chalcopyrite AgGaS2 (space group No. 122), +2% biaxial strain in the (001) plane, other dimensions held by DFT (PBE) → hole conductivity effective mass (directional harmonic mean) 0.389 mₑ, mean in-plane stress σ∥ (positive = tensile) 2.408 GPa
tetragonal Na2SnPbI6 (space group No. 83) by DFT (PBEsol) → V/N 43.1 A^3/atom
rhombohedral YAlO3 (space group No. 155) by MACE-MPA-0 (machine-learned potential) → isotropic shear modulus μ (Hill approximation) 75.19 GPa, VRH Young's modulus 197.1 GPa, elastic constant C11 305.6 GPa, elastic constant C12 140.6 GPa, elastic constant C13 114.1 GPa, elastic constant C33 234.0 GPa
Ag3Zn3Sn2 (space group Pm) by r2SCAN meta-GGA → V/N 18.9 A^3/atom
Ta3Nb3Pb2 (space group R32), -1.2% biaxial strain in the (0001) plane by DFT (PBEsol) → DOS within ~0.2 eV of EF 1.277 states/eV per atom
Cd2SSe (space group P-6m2), +2.4% biaxial strain in the (0001) plane by r2SCAN meta-GGA → V/N 22.6 A^3/atom
alpha-Fe by DFT (PBE) → Debye temperature ΘD from the average sound velocity 487.6 K; vs measured: Debye temperature 467 K (bulk Fe, approximate value)
trigonal Bi7AsTe4 (space group No. 156) by SevenNet-0 (machine-learned potential) (remark: doubtful: it includes the strain energy of another functional's geometry) → ΔEf -0.10 eV/atom
tetragonal GeSb2Te4 (space group No. 119) by MACE-MPA-0 (machine-learned potential) → V/N 32.1 A^3/atom
tetragonal InPS4 (space group No. 82), +3% uniaxial strain along [001] by DFT (PBEsol) → V/N 23.8 A^3/atom; vs measured: unstrained InPS4 (I-4): volume 23.87 Å³/atom (diffraction)
rhombohedral ordered K0.5Li0.5TaO3 (space group No. 146) by DFT (PBEsol) (remark: doubtful: the result may have an error that comes from the set-up or the analysis) → CBM effective mass 1.32 mₑ
tetragonal Ba2NbSnO6 (space group No. 123), +1.5% biaxial strain in the (001) plane by r2SCAN meta-GGA → DOS within ~0.2 eV of EF 0.107 states/eV per atom
GeSb2Se2Te2 (space group I-4m2) by DFT-LDA → V/N 27.0 A^3/atom
SnS2, sheet by PBE+SOC → electron affinity χ 4.45 eV
monoclinic PtPd2NiGe4 (space group No. 6), +1% biaxial strain in the (001) plane by DFT (PBE) → V/N 16.1 A^3/atom
trigonal ordered Sn0.25Si0.75C (space group No. 156), +1.5% biaxial strain in the (0001) plane by LAK → E(ε) − E(0) 7.839 meV/atom, mean in-plane stress σ∥ (positive = tensile) 6.957 GPa